Calculated properties

compound, symmetry, system, method, average volume per atom [Å³ per atom], measured
V2MoO8, No. 59, -, r2SCAN+rVV10, 13, V2MoO8 (Cmm2): volume 13.18 Å³/atom (diffraction)
Ca3Ag4Au3, No. 11, -, r2SCAN, 22, -
Sr6CoRuSi, No. 63, -, r2SCAN, 40, -
Li3LaAs2, P-3m1, -, r2SCAN, 19, -
BaGeTeO6, P312, -, r2SCAN, 15, -
NiB3, No. 139, -, r2SCAN, 7, -
NiSi3, No. 166, -, r2SCAN, 16, -
Cu4IrO4, No. 47, -, r2SCAN, 11, -
PdGeAs2, Pmc21, -, r2SCAN+rVV10, 19, -
Mg2NbN3, No. 15, -, r2SCAN, 10, -
Mn3Co4Pt, No. 38, -, r2SCAN, 13, -
Co2Pd3, No. 139, -, r2SCAN, 14, -
NaSn, No. 166, -, r2SCAN, 30, "NaSn (I41/acd): volume 29.85 Å³/atom (295 K, diffraction)"
Be5NiO4, No. 115, -, r2SCAN, 7, -
Mn2InGaAl2Te6Se2, No. 6, -, r2SCAN+rVV10, 30, -
SmRu2Al10, No. 63, -, r2SCAN, 16, -
GaRhSb2O8, No. 44, -, r2SCANh, 11, -
Mg2O, P-3m1, -, r2SCAN, 13, -
LaCu2InO5, No. 2, -, r2SCAN, 14, -
pyrochlore Lu2V2O7, -, -, r2SCAN, 11, -
Pb3Sn2GeTe6, No. 164, -, r2SCAN+rVV10, 32, -
LaMn3AlN4, No. 25, -, r2SCAN, 12, -
YBiIn2O6, Pbcm, -, r2SCAN+rVV10, 14, -
ScAs3Se6, No. 2, -, r2SCAN+rVV10, 24, -
In4As2S3, Cmc21, -, r2SCAN+rVV10, 25, -
Sn2SbO6, P21/c, -, r2SCAN+rVV10, 12, -
ZnGa2TiO6, Cm, no spin, r2SCAN, 10, -
NiZrWN4, Pnma, -, r2SCAN, 12, -
KSbN2, No. 122, -, r2SCAN+rVV10, 17, -
Mg2BeO3, No. 31, -, r2SCAN, 9, -
MgGa2GeN4, No. 160, -, r2SCAN, 12, -
Ti7B3, No. 12, -, r2SCAN, 13, -